{"formula": "β-Si3N4", "sg": "P63/m", "xc": "DFT-PBE", "remark": "doubtful: it includes the strain energy of another functional's geometry", "formation enthalpy [eV atom⁻¹]": -1.1, "measured": "formation enthalpy -828 kJ/mol (powder, 298.15 K, fluorine combustion calorimetry)"}
{"formula": "AlTaO4", "sg": "P-4m2", "xc": "HSE06@PBE", "calculated E_gap [eV]": 4.9}